Simulation summary

Ruddlesden–Popper NaLaTiO<sub>4</sub> by DFT (r2SCAN) → volume 13.2 Å³ per atom
TiIrZnAl [F-43m, cubic] by DFT (r2SCAN) → volume 14.3 Å³ per atom
PtXeF<sub>8</sub> [P-1, triclinic] by DFT (r2SCAN) → volume 15.7 Å³ per atom
NiScF<sub>6</sub> [R-3, rhombohedral] by r²SCAN+U → volume 13.0 Å³ per atom
Si<sub>2</sub>P<sub>2</sub>Se [Cmc2<sub>1</sub>, orthorhombic] by DFT (r2SCAN) → volume 21.4 Å³ per atom
LiCaAs [P6<sub>3</sub>/mmc, hexagonal] by r²SCAN+rVV10 → volume 20.4 Å³ per atom
Ti<sub>2</sub>PbC MAX phase by r²SCAN+rVV10 → volume 15.4 Å³ per atom
iridium hexafluoride [R-3, rhombohedral] by hybrid DFT (HSE06) → volume 19.5 Å³ per atom [lab value: IrF6 (Pnma): volume = 14.22 Å³/atom (diffraction)]
MoPtSi [Pnma] by DFT (r2SCAN) → volume 14.4 Å³ per atom
K<sub>5</sub>Sb<sub>4</sub> [C2/m, monoclinic] by DFT (r2SCAN) → volume 39.9 Å³ per atom
Ba<sub>2</sub>EuNbO<sub>6</sub> [C2/m, monoclinic] by DFT (r2SCAN) → volume 15.5 Å³ per atom
CaLa3CuSb4 [R3m] by DFT (PBE) → volume 31.6 Å³ per atom